DFT results

crystal & symmetry & system & method & remark & volume [Å³ per atom] & experiment \\
\hline
C₇H₈N₄Te & P2₁, No. 4 & - & rVV10 & doubtful: the cell isn't fully relaxed & 11 & - \\
B19 WIr & Pmma & - & optB88-vdW & - & 15 & volume = 14.78 Å³/atom (diffraction) \\
Cd₅Cu₄Mn & P4/mmm, No. 123 & - & PET-OMat-S (machine-learned potential) & - & 17 & - \\
Mo4GaPbC2 & P-6m2 & - & PET-MAD-S 1.6 (machine-learned potential) & - & 14 & - \\
MnNiZr₈ & C2/m, No. 12 & - & PET-OMat-S (machine-learned potential) & - & 20 & - \\
Mn₂NiPd & P4/nmm, No. 129 & - & PET-OMat-S (machine-learned potential) & not the ground state & 13 & - \\
Ba3BiO & Pm-3m & +2% biaxial strain in the (111) plane & vdW-DF3-opt1 & - & 32 & - \\
FH₁₁Sc₄ & Cm, No. 8 & - & PBEsol & - & 8 & - \\
NbSbTi & P4/nmm, No. 129 & - & SCAN+rVV10 & - & 18 & - \\
CrCo3 & I4/mmm & -0.5% biaxial strain in the (001) plane & SevenNet-0 (machine-learned potential) & - & 11 & - \\
CMn₆ & P3̄1m, No. 162 & - & PBEsol & - & 10 & - \\
GaN & R3m, No. 160 & - & PBEsol & - & 11 & GaN (P63mc): volume = 11.52 Å³/atom (diffraction) \\
Ag₃AsS₄ & Pmn2₁, No. 31 & - & PBEsol & - & 22 & volume = 22.33 Å³/atom (diffraction) \\
Au₂Lu & P6/mmm, No. 191 & - & BEEF-vdW & - & 22 & - \\
Al₃Ga₂InN₆ & P3m1, No. 156 & biaxially strained by -0.75% in the (0001) plane & SevenNet-0 (machine-learned potential) & - & 12 & - \\
ScBi2O4Cl & P4/mmm & - & HSE06 & - & 16 & - \\
SiGe2C & P3m1 & - & rev-vdW-DF2 & - & 18 & - \\
AgF₅Mg₂ & Cmcm, No. 63 & biaxially strained by +1% in the (001) plane & HISS+SOC & - & 13 & - \\
AsAuCa & P6̄m2, No. 187 & - & PBEsol+D3(BJ) & - & 21 & - \\
ordered Cd₀.₂Hg₀.₈Se₀.₂Te₀.₈ & Imm2, No. 44 & biaxially strained by -1% in the (001) plane & HSE06 & - & 34 & - \\
cubic perovskite F₃HgRb & Pm3̄m, No. 221 & - & SevenNet-0 (machine-learned potential) & - & 20 & volume = 17.86 Å³/atom (diffraction) \\
CsGeF3 & R3c & - & LDA & - & 19 & - \\
Nb15Mn & Cmmm & - & GFN1-xTB (tight binding) & - & 18 & - \\
MoRu12 & Im-3 & +1.5% biaxial strain in the (001) plane & PBEsol & - & 14 & - \\